Simulation summary

Experiment gives Ni3Fe (Pm-3m) an ordered moment of 2.97 μB (for Fe, neutron diffraction). With DFT-PBE, we obtain for L12 Ni3Fe (Pm-3m, #221) a DOS within ~0.4 eV of E_F of 0.880 states/eV per atom, a DOS spin polarization near E_F of -59.74 % and a max. atomic spin moment m_s of 2.899 μ_B.
Calculations on a neutral Bi vacancy (next to 3 Se and 3 Te) in a sheet of GeBi2Se2Te2 (vs. pure elements, 28 atoms/cell) with MACE-MPA-0 (machine-learned potential) yield a defect formation enthalpy ΔH_f of 1.06 eV.
Calculations on a neutral Bi vacancy in demicheleite-(I) (BiSI) (simulation box of 24 atoms) with LAK yield a net magnetic moment of the simulation cell (spin only) of 1 μ_B and a max. atomic spin moment m_s of 0.259 μ_B.
Calculations on a (111) film of LiAu3 (about 9 Å thick, with Hg for the outermost Au) with DFT (LDA) yield a DOS within ~0.2 eV of E_F of 0.189 states/eV per atom.
Calculations on the neutral N self-interstitial in Hf2ZrCN2 (P3m1, #156) (simulation box of 24 atoms) with DFT (r2SCAN) yield a DOS within ~0.4 eV of E_F of 0.217 states/eV per atom.
Calculations on HfTaSi (hafnium tantalum silicide) (Fmmm, #69) with DFT-PBE yield a bulk modulus B_0 of 175 GPa.
With MACE-MPA-0 (machine-learned potential), we obtain for Au incorporated on the Rh sublattice in Ti-Ru-Rh-Al compound Ti2Ru3RhAl2 (P4/mmm, #123) (1 out of 4) a ΔE_sub of 1.31 eV.
Calculations on AlIn2Ga3As6 (aluminum indium gallium arsenide) (P31m, #157) with DFT (r2SCAN) yield a volume per atom of 24.6 Å³ per atom.
Calculations on the (0001) face of beta-Ge3N4 (7.7 Å thick) with HSE06@PBE yield an electron affinity (EA) of 4.73 eV.
Calculations on AlGa2B3N6 (Cm) with DFT (r2SCAN) yield a volume per atom of 8.5 Å³ per atom.
Experimentally, WS2 (R3m) has an ionisation energy of 5.74 eV (film, 1 layer). With DFT-PBE, we obtain for a sheet of 3R-WS2 (R3m) (1 layer) a valence band maximum below the vacuum level of 5.57 eV.
Calculations on the (100) face of ThOSe (P4/nmm, #129) (10.0 Å thick) with r2SCAN+rVV10 (remark: doubtful: it includes the strain energy of another functional's geometry) yield a surface energy of 1.35 J/m^2.
Experimentally, bulk BP (zinc blende, F-43m) has a band gap of 2.0 eV. With HSE06@PBE, we obtain for the (11-20) face of wurtzite BP (P63mc, #186) (11.2 Å thick) a theoretical band gap of 1.60 eV.
With DFT (r2SCAN), we obtain for the (11-20) face of MgZnSe2 (magnesium zinc selenide) (R3m, #160) (4.0 Å thick) an electron affinity (EA) of 3.01 eV.
With rev-vdW-DF2, we obtain for the (11-20) face of hexagonal Li3P (10.6 Å thick) (remark: doubtful: it includes the strain energy of another functional's geometry) a surface energy of 0.85 J/m^2.
With DFT-PBE, we obtain for Bi incorporated on the Te sublattice (next to 3 Re) in MoRe3S4Te4 (R3m, #160) (1 out of 8) (remark: doubtful: the average over energy may be far from the value at the Fermi level itself, and can even change the other way) a DOS within ~0.4 eV of E_F of 0.291 states/eV per atom.
Calculations on a neutral Te antisite on the W site in WMoTe4 (tungsten molybdenum telluride) (P-6m2, #187) (vs. pure elements, 24 atoms/cell) with DFT-PBE (remark: doubtful: it includes the strain energy of another functional's geometry) yield a defect formation enthalpy ΔH_f of 2.66 eV.
With DFT-PBEsol, we obtain for a neutral Ge vacancy (6-fold site) in Ge5SiN8 (R-3m) (28-atom cell, from the pure elements) a defect formation enthalpy ΔH_f of 7.75 eV.
Calculations on a neutral Bi vacancy (site 2 of 2) in kochkarite (PbBi4Te7) (simulation box of 36 atoms) with PBEsol+D3 (remark: doubtful: the moment doesn't fit the electron count, so bands are partly filled on this k-mesh) yield a net magnetic moment of the simulation cell (spin only) of 1.221 μ_B and a max. atomic spin moment m_s of 0.080 μ_B.
With DFT-PBEsol, we obtain for Zn incorporated on the B sublattice in BaInBO3F2 (P-62c, #190) (1 out of 6) a net magnetic moment of the simulation cell (spin only) of 1 μ_B and a max. atomic spin moment m_s of 0.174 μ_B.
With DFT (r2SCAN), we obtain for a neutral Sb vacancy (next to 4 In) in In3Ga2As3Sb2 (Cm, #8) (vs. pure elements, 30 atoms/cell) a defect formation enthalpy ΔH_f of 1.64 eV.
With DFT (LDA), we obtain for the (11-20) face of ScAlO3 (scandium aluminum oxide) (R3c, #161) (5.1 Å thick) a theoretical smallest valence-to-conduction band gap at the same k-point of 3.609 eV.
With DFT (r2SCAN), we obtain for the (11-20) surface of SiC3 (R3m) (8.5 Å film) a valence band maximum below the vacuum level of 5.02 eV.
With DFT-PBEsol, we obtain for Al incorporated on the Ge sublattice in SnGeO4 (Pc, #7) (1 out of 4) a net magnetic moment of the simulation cell (spin only) of 1 μ_B and a max. atomic spin moment m_s of 0.243 μ_B.